Computed values

| compound | symmetry | system | theory | cell volume per atom [Å3/atom] | experiment |
|---|---|---|---|---|---|
| tetragonal Ga$_2$MoO$_6$ | P4$_2$/mnm | - | r2SCAN+U+rVV10 | 10.2 | - |
| NdBi3 | I4/mmm | - | r2SCAN+rVV10 | 30.4 | - |
| tetragonal InSb$_2$Te | P4/mmm | - | r2SCAN+rVV10 | 29.2 | - |
| monoclinic NO$_2$PrZr | P2$_1$/c | - | hybrid DFT (HSE06) | 13.8 | - |
| stannite Cu$_2$GeHgTe$_4$ | I-42m | - | DFT (r2SCAN) | 28.6 | - |
| rhombohedral C$_2$TaTh | R-3m | - | DFT (r2SCAN) | 14.4 | - |
| Cu<sub>23</sub>Lu<sub>24</sub>BO<sub>72</sub> | P-1 | - | r2SCAN+U | 10.9 | - |
| monoclinic Na$_2$S$_3$Zn$_2$ | P2$_1$/c | - | DFT (r2SCAN) | 21.3 | - |
| rhombohedral B$_2$CLa | R-3m | nonmagnetic calculation | DFT (r2SCAN) | 13.0 | - |
| orthorhombic hafnium monoboride (HfB) | Cmcm | - | DFT (r2SCAN) | 12.9 | - |
| monoclinic O$_7$Ta$_2$Zn$_2$ | C2/m | nonmagnetic calculation | r2SCANh | 13.4 | - |
| tetragonal Hf$_2$Sb$_5$ZnZr$_8$ | I422 | - | DFT (PBEsol) | 20.9 | - |
| Cu2InAlSe2S2 | P1 | - | hybrid DFT (HSE06) | 21.6 | - |
| Yb(NO3)3 | P21/c | - | DFT (r2SCAN) | 12.5 | - |
| hexagonal niobium disulfide (NbS$_2$) | P6$_3$/mmc | - | r2SCAN+rVV10 | 19.4 | - |
| trigonal Ba$_3$N$_2$O$_{12}$Si$_6$ | P-3 | - | hybrid DFT (HSE06) | 13.9 | - |
| cubic As$_{16}$In$_{15}$Nb | I-43m | - | r2SCAN+rVV10 | 28.0 | - |
| γ-lithium beryllium silicate | - | - | r2SCAN+rVV10 | 8.9 | Li2BeSiO4 (Pc): volume 8.88 Å³/atom (diffraction) |
| monoclinic Bi$_{24}$IrSb$_7$Se$_{48}$ | Cm | - | r2SCAN+rVV10 | 29.1 | - |
| monoclinic germanium disulfide (GeS$_2$) | P2$_1$/c | - | r2SCAN+rVV10 | 24.2 | GeS2 (I-42d): volume 22.88 Å³/atom (diffraction) |
| Ba3Mn2O8 | R-3m | - | r2SCAN+rVV10 | 15.3 | volume 15.53 Å³/atom (295 K, diffraction) |
| triclinic Ag$_2$CdSSe$_3$Sn | P1 | - | r2SCAN+rVV10 | 26.3 | - |
| AuCu3-type Ge$_3$U | - | - | DFT (r2SCAN) | 19.0 | volume 18.60 Å³/atom (diffraction) |
| hexagonal CaCoOTe | P6$_3$mc | - | r2SCAN+U | 21.1 | - |
| Mo2TeSe3 | P3m1 | - | r2SCAN+rVV10 | 21.8 | - |
| tetragonal Ag$_2$GaTe$_4$Tl | I-4 | - | HSE06+D3 | 31.2 | - |
| cubic As$_3$Sc$_4$ | I-43d | - | DFT (r2SCAN) | 19.6 | - |
| trigonal CGa$_3$N$_3$Si | P3m1 | - | DFT (r2SCAN) | 11.1 | - |
| MoSi2-type CuHf$_2$ | I4/mmm | - | r2SCAN+rVV10 | 18.3 | volume 18.64 Å³/atom (diffraction) |
| rhombohedral AgCs$_3$Te$_2$ | R-3c | - | r2SCAN+rVV10 | 51.7 | - |
| orthorhombic ordered In$_{0.5}$Al$_{0.5}$O | Pna2$_1$ | - | DFT (r2SCAN) | 14.4 | - |
| B11 AgTi | - | - | DFT (r2SCAN) | 17.1 | AgTi (P4/mmm): volume 17.17 Å³/atom (diffraction) |